- SrTiO3 (Pm-3m), using the SrSnO3 cell parameters: HSE06 computed band gap 3.04 eV; vs lab value: unstrained SrTiO3 (Pm-3m): band gap 3.2 eV (powder, photoelectrochemical photocurrent spectrum)
- ScInN2 (R-3m), +1.5% [0001] uniaxial strain, lateral dimensions fixed: GW (G₀W₀@PBE) computed band gap 2.47 eV
- PbBi (P4/mmm), -3% biaxial strain in the (110) plane, other dimensions held: PW91 computed band gap 0.00 eV
- CdMnTe2 (P3m1), 1.5 GPa: SCAN computed band gap 0.74 eV; vs lab value: CdMnTe2 (alloy, F-43m) at ambient pressure: band gap 2.1 eV (293 K, optical absorption edge)